DFT results

Formula & Symmetry & System & Theory & Remark & Result & experimental value \\
\hline
RbF (rubidium fluoride) & P6$_{3}$/mmc & - & SevenNet-0 (machine-learned potential) & - & mean atomic volume 27.8 Å³/atom & RbF (Fm-3m): volume 22.43 Å³/atom (diffraction) \\
ZrSi$_{3}$O$_{8}$ & Cmmm & using the GeSi$_{3}$O$_{8}$ cell parameters & DFT-PBEsol & doubtful & calculated lowest direct band-gap energy E$_{dir}$ 3.103 eV & - \\
ordered In$_{0.4}$Ga$_{0.6}$N & C2 & uniaxial strain ε = -3% along [010] & rSCAN & - & directionally averaged hole effective mass (harmonic mean) 0.263 mₑ & - \\
L12 AlNi$_{3}$ & - & using the MnNi$_{3}$ cell parameters & r2SCAN+rVV10 & - & calculated bandgap 0.00 eV & unstrained AlNi3 (Cu3Au type, Pm-3m): band gap 0 eV (a metal, no gap) \\
Gd$_{2}$ScAlO$_{6}$ (gadolinium scandium aluminum oxide) & P4/mmm & - & DFT-PBE & - & net spin moment 1.40 μ_B/atom & - \\
Ag₂ZnGeS₄ & I4̄ & under biaxial strain of +1.5% in the (001) plane, other dimensions fixed & DFT (LDA) & - & mean distance to the closest neighbouring atom 2.319 Å; minimum first-shell distance around Ag 2.480 Å; longest Ag bond length in the first coordination shell 2.509 Å & - \\
In2AlN3 & Cmc21 & -2.4% biaxial strain in the (100) plane, other dimensions held & PW91 & - & directionally averaged hole effective mass (harmonic mean) 0.399 mₑ; energy relative to the unstrained structure 18.57 meV per atom; mean biaxial stress (tension positive) -8.890 GPa & - \\
Co-Ag-Cu compound CoAg$_{2}$Cu & Pmm2 & under 6 GPa & DFT (LDA) & - & mean density of states in a window of roughly ±0.2 eV centred on E$_{F}$ 0.916 states/eV per atom; spin polarisation near the Fermi level -68.85 %; maximum atom-resolved spin moment 1.620 μ_B & - \\
FeAu7 & Fm-3m & - & DFT-PBEsol & not the ground state & mean density of states in a window of roughly ±0.2 eV centred on E$_{F}$ 0.999 states/eV per atom; spin polarisation near the Fermi level -67.70 %; maximum atom-resolved spin moment 3.093 μ_B & - \\
Hf$_{2}$ZrS$_{6}$ (hafnium zirconium sulfide) & P$\bar{3}$m1 & sheared by +3% between the [11$\bar{2}$0] and [1$\bar{1}$00] axes & PBE+D3(BJ) & - & mean distance to the closest neighbouring atom 2.534 Å; minimum first-shell distance around S 2.532 Å; longest S bond length in the first coordination shell 2.563 Å & - \\
Mg2SnSiO6 & R3 & - & DFT-PBE & - & crystallographic density D$_{x}$ 4.702 g/cm³; mean distance to the closest neighbouring atom 1.898 Å; a 5.086 Å; c 13.78 Å; mean bond length between the Sn site and its 6 nearest neighbours 2.090 Å & - \\
TiSSe & - & two-dimensional structure & DFT-PBE & - & mean density of states in a window of roughly ±0.2 eV centred on E$_{F}$ 0.200 states/eV per atom & - \\
ordered Ga$_{0.5}$In$_{0.5}$N & P4/mmm & - & DFT (LDA) & doubtful: it includes the strain energy of another functional's geometry & ΔH$_{f}$ -0.06 eV/atom & - \\
Re2CuGa & P4/mmm & on the lattice of Re2AgGa & DFT (r2SCAN) & - & mean distance to the closest neighbouring atom 2.642 Å; mean bond length between the Cu site and its 14 nearest neighbours 2.809 Å & - \\
Na2TaNbO6 & R-3 & - & HSE06@PBE & - & calculated lowest direct band-gap energy E$_{dir}$ 4.230 eV & - \\
PbIn$_{2}$O$_{4}$ (lead indium oxide) & Ama2 & sheared by +0.75% between the [001] and [010] axes & DFT-PBEsol & - & energy relative to the unstrained structure 0.040 meV per atom; shear stress component 0.083 GPa & - \\
nitratine (NaNO3) & R-3c & at 1.5 GPa & HSE06@PBE & - & calculated lowest direct band-gap energy E$_{dir}$ 5.449 eV & - \\
Hg$_{2}$ZnTe$_{3}$ (mercury zinc telluride) & C2 & under uniaxial strain of +1% in the [100] direction, other dimensions fixed & Stillinger-Weber (force field) & doubtful: it relaxed to a cell whose proportions differ from the given one's by over 8% & axial stress under uniaxial loading (tensile positive) -0.696 GPa & - \\
W$_{2}$RuIrO$_{8}$ (tungsten ruthenium iridium oxide) & Cmm2 & - & DFT (r2SCAN) & doubtful & mean density of states in a window of roughly ±0.4 eV centred on E$_{F}$ 0.317 states/eV per atom & - \\
CuO$_{2}$ (copper oxide) & Fd$\bar{3}$m & +2% (001) biaxial strain, out-of-plane dimension fixed & SevenNet-l3i5 (machine-learned potential) & - & energy relative to the unstrained structure 4.094 meV per atom; mean biaxial stress (tension positive) 2.750 GPa & - \\
MgCu2-type LuAl$_{2}$ & - & - & DFT-PBEsol & - & frequency of the lowest Γ-point optical mode (negative values denote imaginary frequencies) 111.4 cm⁻¹ & - \\
PbTaAsO$_{6}$ & P312 & - & DFT (LDA) & - & m$_{e}$* 0.50 mₑ & - \\
Ba$_{3}$NiV$_{2}$O$_{9}$ (barium nickel vanadium oxide) & P6$_{3}$/mmc & - & DFT (r2SCAN) & - & maximum atom-resolved spin moment 1.680 μ_B & - \\
Fe$_{2}$ZrWO$_{8}$ (iron zirconium tungsten oxide) & Amm2 & - & DFT (r2SCAN) & not the ground state; doubtful: it includes the strain energy of another functional's geometry & ΔH$_{f}$ -2.17 eV/atom & - \\